Calculated properties

compound & symmetry & case & functional & remark & result & observed \\
\hline
Hf$_{3}$Si$_{5}$W$_{4}$ & Cm & - & DFT (PBE) & - & volume 16.8 A^3/atom & - \\
Nb$_{2}$Pd$_{3}$Te$_{8}$ & Pbam & - & PBE0@PBE & doubtful: the step to a band edge, which was taken from another method's bands, may not hold here & calculated electronic band gap 1.24 eV & - \\
MoTe$_{4}$V & P-6m2 & keeping the WMoTe$_{4}$ lattice & r2SCAN+rVV10 & - & largest atomic spin magnetic moment 1.195 Bohr magnetons & - \\
Cl$_{3}$P$_{3}$Sb$_{4}$ & Cm & - & DFT (PBE) & - & crystal density 3.840 g/cc; average nearest-neighbor distance 2.465 Å; lattice parameter a 18.94 Å; b-axis lattice constant 3.751 Å; cell length c 9.195 Å; β angle of the conventional unit cell 114.7 deg & - \\
AsIn$_{2}$Sb & P3m1 & - & HSE03 & - & calculated electronic band gap 0.00 eV & InAs0.50Sb0.50 (alloy, zinc blende, F-43m): band gap 0.11 eV (film, 5 K, magneto-infrared transmission) \\
AsMn$_{2}$P & Pmn2$_{1}$ & -1.5% (001) biaxial strain & DFT (PBEsol) & - & largest As–ligand distance in the first coordination shell 2.692 Å; perpendicular strain ε$_{⊥}$ along the (001) normal 1.175 % & - \\
TiVMoC2 & R3m & - & PET-OMAD-S (machine-learned potential) & - & elastic modulus C$_{44}$ 73.05 GPa; Poisson's ratio (Hill) 0.305; aggregate compressional wave velocity V$_{P}$ 7.403 km/s; transverse elastic wave velocity in the polycrystal 3.922 km/s; θ$_{D}$^el 588.8 K & - \\
Ba$_{3}$O$_{9}$SnTi$_{2}$ & Cmmm & -3% (001) biaxial strain & rigid-ion Morse (force field) & - & energy relative to the unstrained structure 20.29 meV/atom; average of the two in-plane principal stresses (tension taken as positive) -8.652 GPa & - \\
C$_{5}$Si$_{3}$ & P-43m & -1.5% (001) biaxial strain & WC & - & energy relative to the unstrained structure 7.733 meV/atom; average of the two in-plane principal stresses (tension taken as positive) -8.243 GPa & - \\
LuTl$_{3}$ & Pm-3m & - & DFT (PBE) & - & volume 26.9 A^3/atom & volume 25.18 Å³/atom (diffraction) \\
Hf$_{7}$Sr & Pmm2 & - & SevenNet-0 (machine-learned potential) & doubtful: it relaxed to a cell whose proportions differ from the given one's by over 8% & volume 24.7 A^3/atom & - \\
IrNiRu$_{2}$ & P2/m & - & DFT-LDA & - & DOS within ~0.2 eV of E$_{F}$ 1.192 states/eV per atom; avg. Fermi velocity v$_{F}$ 3.964 10⁵ m/s & - \\